| formula | symmetry | system | measured | theory | remark | speed of sound (longitudinal, polycrystalline) [km/s] | polycrystalline shear wave velocity [km/s] | elastic Debye temperature θ_D [K] |
|---|---|---|---|---|---|---|---|---|
| tetragonal Rb2MnSnS4 | I-42m | - | - | PBEsol | - | 3.399 | 1.919 | 215.2 |
| Y6C3SeS2 | C2/m | - | - | PBEsol | - | 6.341 | 3.827 | 474.2 |
| CoGaGe | F-43m | - | - | SevenNet-l3i5 (machine-learned potential) | - | 4.329 | 1.717 | 234.0 |
| ReOs7 | P-6m2 | - | - | r2SCAN | - | 5.994 | 3.521 | 480.8 |
| triclinic Zn3CdAl4As4O4 | P1 | - | - | PBEsol | - | 5.020 | 2.453 | 320.2 |
| cubic strontium difluoride | - | started as fluorite | longitudinal speed of sound 5.21 km/s (fluorite, polycrystal), transverse speed of sound 2.92 km/s (fluorite), Debye temperature 380 K (from elastic constants, ultrasonic elastic constants at low temperature) | PBEsol | - | 5.243 | 2.814 | 371.4 |
| cubic HgYAuGa | F-43m | - | - | PET-OMat-S (machine-learned potential) | - | 2.674 | 0.804 | 98.58 |
| cubic NbMo3 | Fm-3m | - | - | MACE-MPA-0 (machine-learned potential) | - | 6.692 | 3.241 | 427.8 |
| cubic BaCa3Pd | Pm-3m | - | - | PET-OMAD-S (machine-learned potential) | - | 3.606 | 1.970 | 196.5 |
| triclinic InGaSb2O8 | P-1 | - | - | HSE12s | - | 7.252 | 3.984 | 590.0 |
| cubic LiNbOsPb | F-43m | - | - | MACE-MPA-0+D3(BJ) (machine-learned potential) | - | 4.458 | 1.953 | 259.6 |
| cubic Ni3PtN | Pm-3m | - | - | MACE-MPA-0 (machine-learned potential) | - | 5.224 | 2.538 | 382.9 |
| Ti4Pt4Si3Ge | P-43m | - | - | PBEsol | - | 5.410 | 2.771 | 361.1 |
| orthorhombic Sc2Co2MnRuGe4 | C222 | - | - | PBEsol | not the ground state | 5.419 | 2.627 | 355.1 |
| cubic Ba2LuPdO6 | Fm-3m | - | - | MACE-MPA-0 (machine-learned potential) | - | 5.278 | 2.946 | 398.9 |
| Ga3PAsSb | Cm | - | - | PBEsol | - | 4.859 | 2.826 | 325.6 |
| hexagonal Zr2Sn | P6_3/mmc | - | - | PBEsol | - | 4.998 | 2.739 | 327.5 |
| LiYRhSb | F-43m | - | - | PET-OMAD-S (machine-learned potential) | - | 4.630 | 2.467 | 314.8 |
| monoclinic Sc2CrS4 | C2/m | - | - | PBEsol | - | 5.747 | 3.627 | 453.6 |
| Mo3WC4 | Cm | - | - | HSE06 | - | 5.802 | 3.077 | 460.7 |
| orthorhombic Mg2HgZnTeSe3 | Pmm2 | - | - | PBEsol | - | 3.696 | 1.769 | 196.5 |
| LaYAuPd | F-43m | - | - | PET-OMat-S (machine-learned potential) | - | 3.015 | 0.743 | 87.03 |
| Mo6IrCu | Pm-3 | - | - | MACE-MPA-0 (machine-learned potential) | - | 5.863 | 2.681 | 363.1 |
| cubic MoIr7 | Fm-3m | - | - | SevenNet-0 (machine-learned potential) | - | 4.589 | 1.987 | 273.0 |
| tetragonal Sr2Ca3Bi2O2 | P-4m2 | - | - | PBEsol | - | 4.035 | 2.287 | 257.3 |
| NaAgS | F-43m | - | - | PET-MAD-S 1.6+D3(BJ) (machine-learned potential) | - | 4.130 | 2.144 | 262.7 |
| Ti2Au2InGa3 | Fmmm | - | - | HSE06 | - | 4.312 | 2.188 | 285.1 |
| ScAlNb2O8 | P2 | - | - | PBEsol | - | 7.683 | 3.813 | 576.8 |
| HfZrTa2Si2 | Fmm2 | - | - | PBEsol | - | 5.522 | 3.285 | 421.6 |
| orthorhombic Ta5Pt | Cmmm | - | - | PBEsol | - | 4.341 | 2.127 | 276.3 |
| RbK2P | Fm-3m | - | - | PET-MAD-S 1.6 (machine-learned potential) | - | 3.285 | 1.635 | 172.3 |
| cubic ScRhNiLi | F-43m | - | - | PET-OMat-S (machine-learned potential) | - | 4.874 | 2.310 | 319.1 |